DFT results

According to DFT (PBEsol), tetragonal Cu₄GaNbO₈ (copper gallium niobium oxide) in I4̄m2, tetragonal has a volume of 11 Å³ per atom.
According to optB88-vdW, monoclinic Hf₂ZrNiSi₄ (hafnium zirconium nickel silicide) in Pm, monoclinic (under uniaxial strain of -1% in the [010] direction) has a density of states within about 0.2 eV of the Fermi level of 0.552 states/eV per atom.
At the DFT (PBEsol) level, tetragonal Li₂PtH₄ (lithium platinum hydride) in I4/mmm, tetragonal shows a formation energy of -0.4 eV per atom.
According to DFT (PBE), hexagonal intermetallic RhCo₃Al₁₀ in P6₃/mmc, hexagonal has a formation energy of -0.5 eV per atom.
According to DFT (PBEsol), trigonal SnSi₂Ge₃ in P3m1, trigonal (under uniaxial strain of +2.4% in the [11̄00] direction) has a mean transverse strain of -0.518 %.
At the DFT (PBEsol) level, orthorhombic NbTaAsP in Imm2, orthorhombic (biaxial ε_∥ = +0.8%, (001) plane) (remark: doubtful) shows a mean Fermi velocity of 3.227 10⁵ m/s.
At the DFT (PBEsol) level, a 2D sheet of ordered W₀.₅Mo₀.₅O₃ (-2% in-plane uniaxial strain perpendicular to the shortest lattice vector) (remark: doubtful) shows an ionization potential of 8.4 eV.
At the DFT (PBE) level, hexagonal ordered Ta₀.₅Nb₀.₅N in P6̄, hexagonal (remark: doubtful) shows a density of states within about 0.4 eV of the Fermi level of 0.139 states/eV per atom.
At the DFT (PBEsol) level, alpha-Ti shows a volume of 17 Å³ per atom. As measured, it has a volume of 17.64 Å³/atom (diffraction).
At the DFT-LDA level, rhombohedral intermetallic CoAg₂Al₂ in R3̄m, rhombohedral (magnetic ordering: ferromagnetic) shows a calculated band gap of 0.0 eV.
According to DFT (PBE), monoclinic HfFe₅Sn₂Ge₂ (hafnium iron tin germanide) in Cm, monoclinic (+3% biaxial strain in (100), no Poisson relaxation) has a calculated band gap of 0.0 eV.
At the MACE-MPA-0 (machine-learned potential) level, Cd4Hg2S3Se3 in P-3m1 (remark: without LO-TO splitting) shows a highest zone-center phonon frequency of 215 cm⁻¹.
According to DFT (PBEsol), GaBi in P63/mmc has a formation energy of 0.1 eV per atom.
According to DFT (PBE), simple cubic Ge in Pm3̄m, cubic (remark: doubtful) has a mean Fermi velocity of 13.93 10⁵ m/s.
At the DFT (PBE) level, zinc-blende CdTe in F-43m (+2% biaxial strain in the (111) plane, other dimensions held) (remark: without LO-TO splitting) shows a highest zone-center phonon frequency of 124 cm⁻¹. Measurements on unstrained CdTe (F-43m) find a highest zone-centre phonon of 141 cm⁻¹ (Raman scattering).
According to MACE-MPA-0 (machine-learned potential), cubic intermetallic PtCd₂ in Fm3̄m, cubic has a volume of 22 Å³ per atom.